Computed values

## cubic Ca₃Na₂Te₄ (No. 215)
PBE0 results
calculated bandgap: 4.50 eV

## SiO2 (C2/c), -1.5% uniaxial strain along [100]
PW91 results
calculated bandgap: 5.92 eV
experiment: unstrained SiO2 (quartz, P3121): band gap 9.0 eV (approximate)

## trigonal Mg₄As₂O₉ (No. 165), P-3c1 ordering, 50% unlike pairs
HSE06+D3(BJ)-ATM results
calculated bandgap: 4.91 eV

## Sn₂ZrHfTe₈, freestanding sheet, +1.5% in-plane biaxial strain
DFT-r2SCAN results
calculated bandgap: 0.00 eV

## rhombohedral Sn₂MgCdO₆ (No. 146), (11-20) in-plane biaxial strain of +1.2%
DFT-HSE06 results
calculated bandgap: 3.10 eV

## W3MoO12 (I4mm), -1.5% biaxial strain in the (100) plane
DFT-PBE results
calculated bandgap: 0.29 eV

## monoclinic Ta₂PtP₃F₃ (No. 8)
DFT (LDA) results
calculated bandgap: 0.49 eV

## chalcopyrite ZnSiP₂
DFT-r2SCAN results
calculated bandgap: 1.56 eV
experiment: band gap 2.07 eV (chalcopyrite, pseudodirect)

## orthorhombic Cd₂BeO₃ (No. 44), at the lattice parameters of BeZn₂O₃
DFT-PBE results
calculated bandgap: 0.75 eV

## rhombohedral ordered Mg₀.₅Zn₀.₅O (No. 160), (0001) in-plane biaxial strain of +1.2%
r2SCAN+D3(BJ)-ATM results
calculated bandgap: 2.21 eV
experiment: Mg0.5Zn0.5O (alloy, P63mc): band gap 4.5 eV (film)

## orthorhombic ordered Zr₀.₅Ti₀.₅O₂ (No. 65)
RPBE results
calculated bandgap: 2.15 eV
experiment: Zr0.5Ti0.5O2 (alloy, Pbcn): band gap 3.65 eV (diffuse reflectance at room temperature)

## orthorhombic GaIn₂P₃ (No. 44)
GW (G0W0@PBE) results
calculated bandgap: 1.54 eV

## tetragonal CdAg₂ (No. 139), (001) in-plane biaxial strain of -0.75%
DFT-r2SCAN results
calculated bandgap: 0.00 eV

## rhombohedral NbVLi₂O₆ (No. 148), at the lattice parameters of Li₂TaNbO₆
DFT-PBE results
calculated bandgap: 1.12 eV

## CaAl2ZrO6 (P4/mmm)
HSE06@PBE results
calculated bandgap: 3.66 eV

## monoclinic GeSi₂N₄ (No. 11), [010] axis strained uniaxially by +1%
HSE06@PBE results
calculated bandgap: 5.11 eV

## monoclinic Ga₆P₂As₃Sb (No. 8), under +4.5% shear between [100] and [010]
DFT (LDA) results
remark: doubtful: the gap is so narrow that the bands may be crossed or inverted
calculated bandgap: 0.08 eV

## rhombohedral ordered Ga₀.₇₅Al₀.₂₅N (No. 160)
DFT-r2SCAN results
calculated bandgap: 2.61 eV
experiment: Ga0.75Al0.25N (alloy): optical gap 4.2 eV (film, nanostructure, 10 K, approximate absorption edge, waveguide layer in GaN quantum dot heterostructure, photoluminescence excitation)

## Sn2Ge5Si (P3m1), +2.25% shear strain between [11-20] and [1-100]
rev-vdW-DF2 results
calculated bandgap: 0.00 eV

## C, freestanding sheet, +3% in-plane biaxial strain
DFT-PBE results
calculated bandgap: 0.00 eV

## Sn3Si (P3m1), -2.25% uniaxial strain along [0001], other dimensions held
DFT (LDA) results
calculated bandgap: 0.00 eV

## rhombohedral AlInZn₃O₆ (No. 160), +2% [0001] uniaxial strain, lateral dimensions fixed
HSE06+D3(BJ) results
calculated bandgap: 2.96 eV

## tetragonal Al₈CoY₂ (No. 123), at a pressure of 15 GPa
WC results
calculated bandgap: 0.00 eV

## orthorhombic MoTi₃Si₃Ge (No. 25), (100) in-plane biaxial strain of +0.8%
DFT (LDA) results
calculated bandgap: 0.00 eV

## cubic AuRb (No. 221)
PBE+D3 results
remark: doubtful: the gap is so narrow that the bands may be crossed or inverted
calculated bandgap: 0.09 eV

## tetragonal LiNaCs₄Sb₂Cl₁₂ (No. 139), -3% [001] uniaxial strain, lateral dimensions fixed
RPBE results
calculated bandgap: 1.15 eV

## β-SiC
PBE+D3 results
calculated bandgap: 1.39 eV
experiment: band gap 2.2 eV (3C, bulk)

## YInGa2O6 (R3)
DFT-PBE results
calculated bandgap: 2.19 eV

## cubic Hf₂PbSrO₆ (No. 225)
PBE0 results
calculated bandgap: 5.21 eV

## trigonal WSTe (No. 164), (0001) in-plane biaxial strain of -0.75%
PBE+D3(BJ) results
calculated bandgap: 0.26 eV

## monoclinic Ta₂SbVO₁₀ (No. 6), at a pressure of 20 GPa
GLLB-SC results
calculated bandgap: 2.29 eV

## B4 MgSe
GW (G0W0@PBE) results
calculated bandgap: 4.05 eV
experiment: MgSe (zinc blende, F-43m): band gap 4.05 eV (300 K)